Computed values

* In2SnS (I-42d): HSE06 ΔH_f -0.25 eV atom⁻¹
* Be2STe (I-42d): GGA-PBEsol Debye temperature derived from elastic moduli 446.0 K
* NaInS2 (C2, monoclinic): GGA-PBEsol (remark: without LO-TO splitting) highest Γ-point phonon frequency 300 cm⁻¹; vs expt.: NaInS2 (rhombohedral layered, R-3m): highest zone-centre phonon = 293 cm⁻¹ (film, 300 K, Raman)
* YScCu2Ga2 (P-3m1, trigonal), at 3 GPa: r²SCAN mean atomic volume 17.2 Å^3/atom